Formula  Symmetry  Case  Method  Remark  Result  lab value
tin silicide SnSi7  Pm, No. 6  -  HSE06  -  calculated minimum vertical band gap 0.623 eV  -
platinum germanide Pt3Ge2  Cmcm, No. 63  -  PBE  -  density of states within about 0.2 eV of the Fermi energy 0.395 states/eV per atom  -
cesium gold selenide CsAuSe  Cmcm, No. 63  uniaxial strain ε = +1.2% along [100]  r2SCAN+D3(BJ)  -  mean atomic volume 36 Å3/atom  unstrained CsAuSe (Cmcm): volume 35.34 Å³/atom (diffraction)
AgSe  F-43m  -  PBEsol  -  bulk elastic modulus 63 GPa  -
YIr intermetallic  Pm-3m, No. 221  at the lattice parameters of LuIr  BLYP  doubtful: differences from other cells or methods may come from unequal k-meshes, smearings or other settings  elastic stiffness constant C11 97.31 GPa; elastic stiffness constant C12 201.2 GPa  -
gallium selenide GaSe  -  nanosheet, -0.5% uniaxial strain along the shortest lattice vector  PBE  -  mean nearest-neighbour (NN) spacing 2.481 Å; separation of the outermost nuclei along the surface normal 4.827 Å; shortest Ga–X distance (X in the first shell) 2.469 Å; distance from Ga to its farthest first-shell neighbor 2.497 Å; lateral strain ε_lat (in-plane) 0.114 %  -
N1 Si1 V1 Zr1  R3m, No. 160  -  WC  -  calculated energy band gap 0.0 eV  -
indium aluminum antimonide InAl3Sb4  Amm2, No. 38  ε = +2% along [001], all other strain components zero  PBE  -  mean nearest-neighbour (NN) spacing 2.733 Å; shortest Sb–X distance (X in the first shell) 2.697 Å; distance from Sb to its farthest first-shell neighbor 2.848 Å  -